{"compound": "Rb3Mn2Cl8", "space_group": "No. 38", "method": "r2SCAN+U", "volume [Å³ per atom]": 30.9}
{"compound": "Co9H", "space_group": "No. 186", "method": "DFT-r2SCAN", "volume [Å³ per atom]": 9.8}
{"compound": "2H-CuInO2", "space_group": "P63/mmc", "method": "DFT-HSE06", "volume [Å³ per atom]": 13.7, "experiment": "CuInO2 (R-3m): volume 13.60 Å³/atom (diffraction)"}
{"compound": "silicon", "space_group": "No. 122", "method": "DFT-r2SCAN", "volume [Å³ per atom]": 17.9, "experiment": "Si (Fd-3m): volume 20.02 Å³/atom (298 K, diffraction)"}
{"compound": "YGa", "space_group": "No. 63", "method": "DFT-PBE", "volume [Å³ per atom]": 24.1, "experiment": "volume 23.79 Å³/atom (diffraction)"}
{"compound": "PdI2Br", "space_group": "No. 5", "method": "DFT-r2SCAN", "volume [Å³ per atom]": 32.4}
{"compound": "HfCd", "space_group": "No. 221", "method": "DFT-r2SCAN", "volume [Å³ per atom]": 20.8}
{"compound": "KCaSb", "space_group": "No. 216", "method": "DFT-r2SCAN", "volume [Å³ per atom]": 39.1}
{"compound": "potassium cadmium trichloride", "space_group": "No. 148", "method": "r2SCAN+rVV10", "volume [Å³ per atom]": 28.3}
{"compound": "PdTlPb6", "space_group": "No. 100", "method": "DFT-r2SCAN", "volume [Å³ per atom]": 30.0}
{"compound": "Na3Y3C2Cl4", "space_group": "No. 164", "method": "DFT-r2SCAN", "volume [Å³ per atom]": 19.9}
{"compound": "AgAuSe3", "space_group": "No. 15", "method": "r2SCAN+rVV10", "volume [Å³ per atom]": 26.1}
{"compound": "ditellurium chloride", "space_group": "No. 12", "method": "HSEsol", "volume [Å³ per atom]": 32.0}
{"compound": "rock-salt YSe", "space_group": "Fm-3m", "method": "DFT-PBE", "volume [Å³ per atom]": 24.0, "experiment": "volume 23.76 Å³/atom (diffraction)"}
{"compound": "TlOs2O4(PO4)", "space_group": "I4/mmm", "method": "DFT-r2SCAN", "volume [Å³ per atom]": 14.5}
{"compound": "vanadium dioxyfluoride", "space_group": "No. 6", "method": "r2SCAN+U", "volume [Å³ per atom]": 12.0}
{"compound": "Ba3SrCuO5", "space_group": "No. 59", "method": "DFT-r2SCAN", "volume [Å³ per atom]": 18.0}
{"compound": "LuFeF6", "space_group": "No. 148", "method": "r2SCAN+U", "volume [Å³ per atom]": 15.2}
{"compound": "LiCeCo", "space_group": "No. 62", "method": "DFT-r2SCAN", "volume [Å³ per atom]": 18.2}
{"compound": "Cs2AgLaCl6", "space_group": "No. 225", "method": "r2SCAN+rVV10", "volume [Å³ per atom]": 32.2}
{"compound": "Cr5F13", "space_group": "C2/m", "method": "DFT-HSE06", "volume [Å³ per atom]": 13.2}
{"compound": "Na4NH2(NH2)", "space_group": "P1", "method": "DFT-r2SCAN", "volume [Å³ per atom]": 12.8}
{"compound": "W3O2Cl14", "space_group": "P-1", "method": "r2SCAN+D4", "volume [Å³ per atom]": 24.8}
{"compound": "MoPO4", "space_group": "No. 63", "method": "DFT-r2SCAN", "volume [Å³ per atom]": 11.6}